crystal	symmetry	case	measured	theory	result
CoScGe2	Pbam	double counting: fixed, kelvin: 600	-	r2SCAN+DMFT at 600 K with a fixed double counting, paramagnetic	energy gap from paramagnetic DMFT 0.0 eV; DFT+DMFT mass enhancement factor 1.28; γ per formula unit (DMFT) 6.0 mJ/(mol K²); largest PM-state long-lived site magnetic moment along one axis calculated with DMFT 0.21 μB; max. local √⟨m_z²⟩ (DMFT) 1.40 μB
C2N2SeS2	Pnma	-	-	r2SCAN+rVV10	crystallographic density Dx 2.44 g/cm3; decomposition energy ΔEd (compound minus competing phases) 436 meV atom⁻¹; cohesive energy of the solid 4.40 eV per atom
double perovskite SmSr2SbO6	-	-	-	r2SCAN meta-GGA	shear elastic modulus 72 GPa; Young's modulus 184 GPa
InPdSc2	Fm-3m	-	-	r2SCAN meta-GGA	heat of formation -0.7 eV per atom
Zr5BN4	I4/m	-	-	r2SCAN meta-GGA	elongation of the equilibrium morphology 1.02; flatness of the Wulff polyhedron 1; weighted surface energy γ̄ (Wulff shape) 1.615 J/m²; energy of formation for a particle 5 nanometres in size -1.539 eV per atom; Wulff shape sphericity Ψ 0.82
TmNi3As2	Pmmn	-	-	r2SCAN+rVV10	heat of formation -0.8 eV per atom
rock-salt yttrium nitride	Fm-3m	no spin	YN (Fm-3m): smallest direct gap = 1.45 eV (powder, optical absorption edge)	r2SCAN meta-GGA	computed Eg (direct) 0.98 eV
In2HgCu2S5	Cm	-	-	HSE06 hybrid DFT	computed Eg (direct) 0.78 eV
Ti2Te (011) surface	Pnma	-	-	DFT (PBEsol)	electron work function 3.5 eV
TaNi6Al	P63/mmc	interstitial S	-	r2SCAN meta-GGA	interstitial sulfur binding energy -2.82 eV; relaxation volume of one S interstitial 18.7 Å³; change in total cell magnetisation on addition of one sulfur atom 0.00 μB
Lu2EuO4 (001) surface	Pnma	-	-	r2SCAN meta-GGA	electron work function 2.9 eV
Hf5Si4	P41212	-	-	r2SCAN meta-GGA	elongation of the equilibrium morphology 1.05; flatness of the Wulff polyhedron 1; proportion of the equilibrium particle surface occupied by the dominant facet type 36 %; weighted surface energy γ̄ (Wulff shape) 2.045 J/m²; energy of formation for a particle 5 nanometres in size -0.564 eV per atom; Wulff shape sphericity Ψ 0.97